formula, space group, system, functional, remark, result, experiment
15R-ZnS, -, -, DFT (LDA), -, atomic volume 18.7 A^3/atom, "volume = 19.85 Å³/atom (15-layer polytype, diffraction)"
orthorhombic BaTiO3, -, biaxially strained by +2% in the (001) plane, MACE-MPA-0 (machine-learned potential), -, atomic volume 13.9 A^3/atom, unstrained BaTiO3 (Amm2): volume = 12.85 Å³/atom (diffraction)
ilmenite-type MgGeO3, R-3, +1.5% uniaxial strain along [11-20], DFT (LDA), -, atomic volume 9.6 A^3/atom, unstrained MgGeO3 (R-3): volume = 9.67 Å³/atom (diffraction)
InSn3, "Fm-3m, cubic", "uniaxial strain ∥ [111]: +1.6%, transverse dimensions constant", DFT (PBEsol), -, calculated band gap 0.00 eV, -
phenacite-type Ge3N4, -, -, DFT (PBEsol), doubtful, directionally averaged hole effective mass (harmonic mean) 6.223 mₑ, -
Ir2NiSi6, "I4/mmm, tetragonal", -, DFT (r2SCAN), -, calculated band gap 0.00 eV, -
SnGe2Si3N8, "Pm, monoclinic", -, PET-MAD-S 1.6 (machine-learned potential), -, atomic volume 11.9 A^3/atom, -
TaNbVC2, "R3m, rhombohedral", +0.75% [0001] uniaxial strain, PET-OMAD-S (machine-learned potential), -, elastic strain energy 0.741 meV atom⁻¹; applied uniaxial stress (σ > 0 for tension) 2.571 GPa, -
TiO2-II, -, -0.5% [001] uniaxial strain, GFN1-xTB (tight binding), -, atomic volume 9.1 A^3/atom, "unstrained TiO2 (P42/mnm): volume = 10.39 Å³/atom (300 K, diffraction)"
Co3RuSi4, "R3, rhombohedral", -, MACE-MPA-0 (machine-learned potential), -, atomic volume 11.4 A^3/atom, -
La2FeAlO6, "P4/mmm, tetragonal", -, DFT (PBE), -, lowest optical-branch frequency at the BZ center (negative for an imaginary mode) 71.95 cm-1, -
K3Bi, P63/mmc, -, DFT (LDA), -, atomic volume 41.1 A^3/atom, volume = 45.17 Å³/atom (diffraction)
CdI2-type FeBr2, -, +0.5% [11-20] uniaxial strain, rev-vdW-DF2, -, a-axis length 3.675 Å; c-axis lattice parameter 6.208 Å; ρ 4.916 g cm⁻³; nearest-neighbor distance averaged over all atoms 2.600 Å; shortest Br–neighbor distance in the first coordination shell 2.600 Å; largest Br–ligand distance in the first coordination shell 2.606 Å, "unstrained FeBr2 (CdI2 type, P-3m1): a = 3.772 Å; unstrained FeBr2 (P-3m1): density = 4.636 g/cm³ (298 K)"
NiFe3O6, "R3, rhombohedral", -, DFT (PBEsol), doubtful, formation energy from the elements -1.23 eV per atom, -
InRh, "Pm-3m, cubic", at the lattice parameters of MgRh, DFT (PBEsol), without LO-TO splitting, highest Γ-point phonon frequency 227 cm-1, -
Ag2PdSn, "P3m1, trigonal", at a pressure of 8 GPa, DFT (r2SCAN), -, atomic volume 17.4 A^3/atom, -